Calculated properties

## (110) monoclinic La$_{2}$Ni surface [C2/m, #12], 7.0 Å film
DFT-HSE06 results
remark: doubtful: the cells may differ in a second way, such as a distortion that only some of them made, so their differences needn't come from the stated change
work function: 2.59 eV

## (10$\bar{1}$0) hexagonal YbNiAl surface [P$\bar{6}$2m, #189], 5.7 Å film
DFT-r2SCAN results
remark: doubtful
surface energy: 1.37 J/m²

## cubic CaY$_{6}$Se$_{8}$ [Fm$\bar{3}$m, #225], neutral vacancy on the Y sublattice, 60-atom cell, from the pure elements
r2SCAN+rVV10 results
remark: doubtful
formation energy: 1.30 eV

## tetragonal ZrFeNiSi$_{2}$ [I$\bar{4}$m2, #119]
DFT (LDA) results
density of states within about 0.2 eV of the Fermi level: 0.616 states/eV per atom

## PtIrCu2Al6 [Cm]
DFT-PBEsol results
density of states within about 0.4 eV of the Fermi level: 0.207 states/eV per atom

## AuAgCu2 [Pmmm], neutral Cu vacancy, 32-atom cell, from the pure elements
DFT-HSE06 results
remark: doubtful: it includes the strain energy of another functional's geometry
formation energy: 0.54 eV

## hexagonal close-packed nickel, substitutional Sn, 1 in 36
r2SCAN+rVV10 results
remark: doubtful
net spin moment of the cell: 22.38 μB

## monoclinic SrCaRuCuZn$_{6}$ [Cm, #8]
DFT-PBEsol results
density of states within about 0.4 eV of the Fermi level: 0.472 states/eV per atom

## (100) monoclinic PdAu$_{2}$Zn$_{6}$ surface [C2/m, #12], 4.2 Å film
DFT-PBEsol results
work function: 4.23 eV

## rock-salt columbium carbide
DFT (LDA) results
density of states within about 0.4 eV of the Fermi level: 0.374 states/eV per atom

## monoclinic BaCuCrTe$_{3}$ [P2$_{1}$/m, #11]
MACE-MPA-0 (machine-learned potential) results
volume: 29.2 Å³ per atom

## (110) tetragonal WFePt$_{2}$ surface [P4/mmm, #123], 3.8 Å film
HSEsol results
remark: doubtful: the run may have ended in a false, metastable or unconverged electronic or spin state
net magnetic moment: 0.97 μB per atom

## (10$\bar{1}$0) hexagonal VCu$_{2}$ surface [P6/mmm, #191], 10.7 Å film
DFT (LDA) results
remark: doubtful: it includes the strain energy of another functional's geometry
surface energy: 2.80 J/m²

## K2NiF4-type Ba$_{2}$ZrO$_{4}$, Rb atom occupying a Ba lattice site, 1 in 10
DFT-HSE06 results
remark: doubtful: it includes the strain energy of another functional's geometry
substitution energy: 5.11 eV

## tetragonal SrNbNO$_{2}$ [P4mm, #99], Y atom occupying a Sr lattice site, 1 in 8
DFT-HSE06 results
remark: doubtful: it includes the strain energy of another functional's geometry
substitution energy: -0.14 eV

## SbTeI [C2/m], Br substituting for Te, 1 in 12
HSE06+D3(BJ) results
calculated widest gap near the Fermi level: 1.030 eV
calculated gap between filled and empty levels: 0.000 eV
measured: undoped SbTeI (phase not stated): optical gap = 1.25 eV (along c, E parallel to c)

## hexagonal ZrNi$_{6}$Si$_{4}$ [P$\bar{6}$m2, #187]
DFT-PBEsol results
bulk modulus: 206 GPa

## (001) monoclinic SrOsO$_{3}$ surface [C2/m, #12], 8.2 Å film
DFT-r2SCAN results
electron affinity: 4.06 eV

## (110) tetragonal HfTi$_{4}$C$_{2}$N$_{3}$ surface [I4mm, #107], 8.6 Å film
DFT-r2SCAN results
mean distance to the nearest neighbour: 2.070 Å
distance between the film's outermost nuclei: 6.670 Å
shortest distance between two atoms: 1.947 Å

## tetragonal dysprosium oxide chloride [P4/nmm, #129]
PBEsol+U results
largest spin moment on one atom: 4.907 μB
measured: ordered moment = 10.1 μB (tetragonal PbFCl-type, for Dy, 3.5 K, powder neutron diffraction)

## monoclinic Hf$_{3}$Ta$_{2}$Se$_{10}$ [C2/m, #12], 2D form, 1 layer
r2SCAN+rVV10 results
density of states within about 0.2 eV of the Fermi level: 0.311 states/eV per atom

## Fe2AgS3, (001) film, about 11 Å thick
DFT (LDA) results
remark: doubtful
net magnetic moment: 0.03 μB per atom

## (100) tetragonal MnNiCu$_{2}$ surface [I4/mmm, #139], 5.3 Å film
HSE12s results
net magnetic moment: 1.32 μB per atom

## tetragonal MgZn$_{2}$S$_{3}$ [I$\bar{4}$m2, #119]
DFT-r2SCAN results
lattice constant a: 3.869 Å
lattice constant c: 16.49 Å